{"compound": "BiSbTe3", "space_group": "R3m, no. 160", "system": "sheet, 3 ML", "method": "HSE06@PBE", "remark": "doubtful", "E_vac − E_CBM [eV]": 4.30}
{"compound": "Ge2SiC", "space_group": "R3m, no. 160", "system": "(11-20) facet, 3.5-Å-thick slab", "method": "rSCAN", "E_vac − E_CBM [eV]": 4.25}
{"compound": "ordered Ga0.5Al0.5Bi", "space_group": "P3m1, no. 156", "system": "(11-20) facet, 8.9-Å-thick slab", "method": "PBE+D3", "E_vac − E_CBM [eV]": 3.79}
{"compound": "In4NP3", "space_group": "R3m", "system": "(11-20) surface, 10.2 Å film", "method": "r²SCAN", "E_vac − E_CBM [eV]": 4.62}
{"compound": "Al2GaPAs2", "space_group": "Imm2", "system": "(100) surface, 7.9 Å film", "method": "HSE06@PBE", "E_vac − E_CBM [eV]": 3.93}
{"compound": "WMoSTe3", "space_group": "Pmc2_1, no. 26", "system": "sheet, 2 ML", "method": "GGA-PBEsol", "remark": "doubtful", "E_vac − E_CBM [eV]": 3.68}
{"compound": "LaAlO3", "space_group": "I4/mcm", "system": "(100) surface, 5.4 Å film", "method": "GGA-PBE", "E_vac − E_CBM [eV]": 2.09}
{"compound": "PbSiGe2", "space_group": "R3m, no. 160", "system": "(11-20) facet, 4.2-Å-thick slab", "method": "PBE+D3(BJ)", "E_vac − E_CBM [eV]": 4.24}
{"compound": "InGaPAs", "system": "(11-20) film, thickness ≈ 8 Å, indices referred to the ordered cell, N substituted for the outermost As", "method": "r²SCAN+rVV10", "E_vac − E_CBM [eV]": 4.09}
{"compound": "KYC4", "space_group": "C2/m", "system": "(010) surface, 7.7 Å film", "method": "GGA-PBE", "E_vac − E_CBM [eV]": 3.04}
{"compound": "SnSi3", "space_group": "P3m1", "system": "(11-20) surface, 10.0 Å film, hydrogen-capped", "method": "GGA-PBEsol", "E_vac − E_CBM [eV]": 3.46}
{"compound": "w-BN", "space_group": "P63mc", "system": "(10-10) surface, 11.0 Å film", "method": "GGA-PBEsol", "E_vac − E_CBM [eV]": 2.72, "measured": "BN (cubic, F-43m): electron affinity = -0.3 eV"}
{"compound": "wurtzite AlAs", "space_group": "P63mc", "system": "(10-10) surface, 3.4 Å film", "method": "HSE", "E_vac − E_CBM [eV]": 2.85, "measured": "AlAs (F-43m): electron affinity = 3.5 eV (300 K)"}
{"compound": "WSSe", "space_group": "P-3m1, no. 164", "system": "sheet, 4 ML", "method": "r²SCAN", "E_vac − E_CBM [eV]": 3.58}
{"compound": "lithium calcium silicate", "space_group": "I-42m, no. 121", "system": "(100) facet, 5.0-Å-thick slab", "method": "LDA", "E_vac − E_CBM [eV]": 3.31}
{"compound": "rock-salt lead(II) sulfide", "system": "(001) facet, 14.8-Å-thick slab", "method": "GGA-PBEsol", "E_vac − E_CBM [eV]": 3.64, "measured": "PbS (Fm-3m): electron affinity = 4.6 eV (300 K)"}
{"compound": "ordered Sn0.25Si0.25Ge0.5", "space_group": "I-42d, no. 122", "system": "(110) facet, H-terminated 6.3 Å slab", "method": "HSE06@PBE", "E_vac − E_CBM [eV]": 3.03}
{"compound": "Hg2SSe", "space_group": "P3m1", "system": "(11-20) surface, 6.4 Å film", "method": "r²SCAN", "E_vac − E_CBM [eV]": 4.53}
{"compound": "InGaAlAs3", "space_group": "Imm2, no. 44", "system": "(010) facet, 6.2-Å-thick slab", "method": "HSE06@PBE", "E_vac − E_CBM [eV]": 4.49}
{"compound": "cadmium(II) chloride", "space_group": "R-3m, no. 166", "system": "sheet, 1L", "method": "PBE+D3(BJ)", "E_vac − E_CBM [eV]": 4.03}
{"compound": "rock-salt silver(I) bromide", "space_group": "Fm-3m, no. 225", "system": "(001) facet, 11.7-Å-thick slab", "method": "GGA-PBE", "E_vac − E_CBM [eV]": 4.60, "measured": "AgBr (Fm-3m): electron affinity = 3.5 eV"}
{"compound": "Sr2HfTiO6", "space_group": "I4/m, no. 87", "system": "(100) facet, 11.1-Å-thick slab", "method": "LDA", "E_vac − E_CBM [eV]": 3.47}
{"compound": "hexagonal InGaO3", "space_group": "P6_3/mmc, no. 194", "system": "(10-10) facet, 8.6-Å-thick slab", "method": "HSE06@PBE", "E_vac − E_CBM [eV]": 4.69}
{"compound": "wurtzite CdS", "space_group": "P63mc", "system": "(11-20) surface, 8.4 Å film", "method": "PW91", "E_vac − E_CBM [eV]": 4.25, "measured": "CdS (P63mc): electron affinity = 4.8 eV (single crystal, photoemission)"}